Q: What does PBEsol give for ScTaInC [P3m1] (ordering with P3m1 symmetry, 33% of pairs unlike)?
A: The V/N is 16.3 Å^3/atom.

Q: What does rev-vdW-DF2 give for WNbSe3Te [P3m1]?
A: The V/N is 22.3 Å^3/atom.

When CsPbI3 (Pnma) is measured, the volume is 47.46 Å³/atom (295 K, diffraction).
Task: estimate the PBE result for CsPbI3 [P4/mbm].
Answer: V/N 50.9 Å^3/atom

Q: What does PBE give for SnGeTeSe [Cm]?
A: The V/N is 28.4 Å^3/atom.

Task: estimate the PBE result for TaPtGe [P4/nmm] (at 4 GPa).
Answer: V/N 16.9 Å^3/atom

Task: estimate the LDA result for InCuAl2O4 [P-6m2].
Answer: V/N 10.5 Å^3/atom

Q: What does PBEsol give for Ag3Cu5O4 [Cm] (biaxially strained by +1.5% in the (001) plane)?
A: The V/N is 14.2 Å^3/atom.

Task: estimate the PET-MAD-S 1.6 (machine-learned potential) result for GaAlSb2 [Cm] (biaxially strained by +1.6% in the (001) plane).
Answer: V/N 29.8 Å^3/atom

Task: estimate the PBEsol result for Co6AsP [C2] (biaxially strained by -0.5% in the (010) plane).
Answer: V/N 10.8 Å^3/atom

Q: What does SevenNet-l3i5 (machine-learned potential) give for BaPbHf2O6 [P4/mmm] (biaxially strained by -3% in the (001) plane)?
A: The V/N is 14.0 Å^3/atom.

Task: estimate the PBEsol result for Bi2TiAlO6 [Amm2] (+1% uniaxial strain along [010]).
Answer: V/N 11.9 Å^3/atom

Task: estimate the PBE result for VAlB4 [Pmmm].
Answer: V/N 8.1 Å^3/atom